Task: estimate the HSE06 result for MgZn₄SSe₄ (I-4m2, tetragonal) (cell parameters taken from CdZn₄SSe₄).
Answer: calculated minimum direct band gap 2.760 eV

Task: estimate the PET-OMat-S (machine-learned potential) result for W₂MoGe₂Si₄ (Fmm2, orthorhombic).
Answer: incompressibility 193 GPa

Q: What does LDA give for TlCoF₆ (R-3, rhombohedral)?
A: The near-EF spin polarization is -97.31 % and the maximum local spin moment is 2.997 μB.

Task: estimate the PBEsol result for Mn₃P (I-4, tetragonal) (-0.8% uniaxial strain parallel to [001]).
Answer: cell parameter a 8.800 Å, unit-cell edge length c 4.331 Å, theoretical density 7.753 g/cm³, ⟨dNN⟩ 2.228 Å, minimum first-shell coordination distance d_min of Mn 2.211 Å and d_max from Mn to its first coordination shell 2.785 Å
In experiments on unstrained Mn3P (I-4), a = 9.181, c = 4.568 Å (Guinier X-ray powder diffraction) and the density is 6.698 g/cm³ (X-ray).

Q: What does PBEsol give for Ce4IrSeS2 (P2/m)?
A: The DOS within ~0.2 eV of EF is 3.069 states/eV per atom, the near-EF spin polarization is 51.26 % and the maximum local spin moment is 0.487 μB.

Task: estimate the LAK result for CsVAs₂O₇ (C2, monoclinic) (+3% biaxial strain parallel to (010)).
Answer: maximum local spin moment 1.862 μB

Q: What does HSEsol give for C16H4Br4N4 (P-1) (+3.6% biaxial strain in the (100) plane, other dimensions held)?
A: The calculated band-gap energy is 2.4 eV.

Task: estimate the PET-OMat-S (machine-learned potential) result for barium boride (BaB₆) (Pm-3m, cubic).
Answer: Hill-averaged shear modulus GH 125.9 GPa, modulus of elasticity (Hill average) 283.8 GPa, C11 364.6 GPa, C12 7.88 GPa, C44 99.42 GPa and Poisson's ratio (Voigt–Reuss–Hill average) 0.127
As measured, it has a Young's modulus of 385.4 GPa (293 K).

Q: What does BLYP give for HfFe₆Ge₆ (P6/mmm, hexagonal) (-2.4% biaxial strain parallel to (10-10))?
A: The net spin moment is 0.6 μ_B/atom.

Task: estimate the GLLB-SC result for Mg₂PbZnTe₄ (Pm, monoclinic) (cell parameters taken from Mg₂HgZnTe₄).
Answer: calculated minimum direct band gap 1.678 eV

Task: estimate the sX-LDA result for TaW₂C (Cmmm, orthorhombic).
Answer: calculated band-gap energy 0.0 eV

Task: estimate the evGW@r2SCAN result for Al6P3AsSb2 (P3m1) (on the lattice of Ga6P3AsSb2).
Answer: calculated band-gap energy 1.1 eV

Q: What does PET-OMat-S (machine-learned potential) give for Sr₂ZnGeN (P2₁/m, monoclinic)?
A: The V/N is 24 Å³ per atom.

Q: What does r2SCAN give for Ba₃RhC₃N₃ (P6₃/m, hexagonal) (+0.8% uniaxial strain parallel to [11-20])?
A: The unit-cell edge length c is 5.809 Å, the theoretical density is 4.541 g/cm³, the ⟨dNN⟩ is 1.759 Å, the minimum first-shell coordination distance d_min of Ba is 2.761 Å, the d_max from Ba to its first coordination shell is 3.579 Å and the mean transverse normal strain is -0.239 %.
As measured, unstrained Ba3RhC3N3 (P63/m) has a = 9.233, c = 5.816 Å (293 K, synchrotron powder diffraction).

Task: estimate the SevenNet-0 (machine-learned potential) result for CaLa2O4 (Fd-3m).
Answer: incompressibility 92 GPa

Task: estimate the SOGGA result for Ru₃GaC (Pm-3m, cubic).
Answer: DOS within ~0.2 eV of EF 1.005 states/eV per atom, Hill-averaged shear modulus GH 141.4 GPa, modulus of elasticity (Hill average) 364.1 GPa, C11 564.4 GPa, C12 146.1 GPa and C44 108.3 GPa

Q: What does HSE06 give for ZnCdMnNbO₆ (P1, triclinic) ((010)-layered antiferromagnetic order)?
A: The calculated band-gap energy is 2.7 eV.

Q: What does r2SCAN+SOC give for Ti₃C₂ (P-3m1, trigonal)?
A: The DOS within ~0.2 eV of EF is 0.646 states/eV per atom.

Task: estimate the optB88-vdW result for D022 vanadium trialuminide (sheared by +1.2% between the [100] and [001] axes).
Answer: DOS within ~0.2 eV of EF 0.241 states/eV per atom and ⟨vF⟩ 1.961 10⁵ m/s

Task: estimate the MS1 result for V7Sn (I4/mmm).
Answer: calculated band-gap energy 0.0 eV

Task: estimate the MN15-L result for NbNi2 (Fd-3m).
Answer: DOS within ~0.2 eV of EF 1.711 states/eV per atom

Q: What does MACE-MPA-0 (machine-learned potential) give for VCo₄Si₅ (P3m1, trigonal)?
A: The minimum optical phonon frequency ω_min at the Γ point (imaginary modes negative) is 89.47 cm^-1.

Q: What does PBEsol give for Hf₃Si₃N₈ (R3, rhombohedral)?
A: The calculated band-gap energy is 2.8 eV.

Q: What does r2SCAN-L give for CaNi₄Ga₃ (R-3m, rhombohedral)?
A: The DOS within ~0.2 eV of EF is 0.547 states/eV per atom.

Task: estimate the PBEsol+SOC result for lanthanum(III) fluoride (LaF₃) (P6₃/mmc, hexagonal).
Answer: calculated band-gap energy 6.0 eV
Measurements on LaF3 (P-3c1) find a band gap of 9.7 eV.

Q: What does r2SCAN give for Zr₃Pd₂Ni₂Bi₂As₂ (Pm, monoclinic)?
A: The formation energy from the elements is -0.7 eV/atom.

Q: What does LDA give for HgInAs (C2/m, monoclinic) (+2.4% uniaxial strain parallel to [001])?
A: The calculated band-gap energy is 0.0 eV.

Q: What does PBEsol give for YPo (P63/mmc)?
A: The formation energy from the elements is -1.0 eV/atom.

Q: What does TPSS give for Rb₄RuO₄ (C2/m, monoclinic)?
A: The net spin moment is 0.2 μ_B/atom.

Task: estimate the r2SCAN result for Ti₂PtSiGe (Immm, orthorhombic).
Answer: formation energy from the elements -0.8 eV/atom

Q: What does SevenNet-0+D3(BJ) (machine-learned potential) give for C₄H₁₆B₅NO₁₁ (P1, triclinic) (-1.5% biaxial strain parallel to (001))?
A: The V/N is 9 Å³ per atom.
In the lab, unstrained C4H16B5NO11 (P1) shows a volume of 9.50 Å³/atom (120 K, diffraction).

Task: estimate the LDA result for TiRh₄Zn₂Ge (P4/mmm, tetragonal) (biaxially strained by +2% in the (001) plane, cell otherwise fixed).
Answer: DOS within ~0.2 eV of EF 0.357 states/eV per atom